Computed values

crystal & symmetry & system & method & remark & result & experiment \\
\hline
delafossite CuInO2 & R-3m & -3% uniaxial strain along [0001] & GW (G0W0 from PBE) & - & calculated smallest direct gap 1.776 eV & - \\
SrMn2Si2 & P4mm & - & DFT (PBE) & - & density of states within about 0.2 eV of the Fermi level 0.574 states/eV per atom; spin polarisation near the Fermi level -51.82 %; largest spin moment on one atom 2.279 μB & - \\
S4 Sn1 Ti1 & P3m1 & - & PET-OMAD-S+D3(BJ) (machine-learned potential) & - & bulk modulus 49 GPa & - \\
Eu3Ru3GaAl8 & P4/mmm & - & PBE+U & - & largest spin moment on one atom 6.670 μB & - \\
Laves phase RbBi2 & - & - & r2SCAN+D3(BJ) & doubtful & density of states within about 0.2 eV of the Fermi level 0.640 states/eV per atom & - \\
CoAu2Ag & C2/m & +0.8% uniaxial strain along [100] & DFT (PBEsol) & - & net moment 0.43 μB/atom & - \\
Cl1 Li1 & F-43m & - & PET-OMAD-S (machine-learned potential) & - & energy of formation -1.85 eV/atom & Cl1 Li1 (Fm-3m): formation enthalpy -409 kJ/mol (298 K, thermochemical tables) \\
Be1 S2 Zn1 & P3m1 & - & optB88-vdW & - & energy of formation -1.00 eV/atom & - \\
elpasolite Cs2LiLaCl6 & - & shear strain of +1.5% between the [001] and [110] directions & DFT (r2SCAN) & - & energy relative to the unstrained cell 0.246 meV/atom; shear stress 0.170 GPa & - \\
N2 Sc1 Y1 & C2/m & (001) in-plane biaxial strain of +3%, no out-of-plane cell relaxation & DFT (PBEsol) & - & mean distance to the nearest neighbour 2.296 Å; shortest distance from N to its first shell of neighbours 2.248 Å; longest distance from N to its first shell of neighbours 2.464 Å & - \\
beta-Sn3N4 & - & - & r2SCAN+rVV10 & - & mean electron mass 0.10 m_e & - \\
Cu & - & - & revTPSS & - & calculated band gap 0.00 eV & band gap 0 eV (a metal, no gap) \\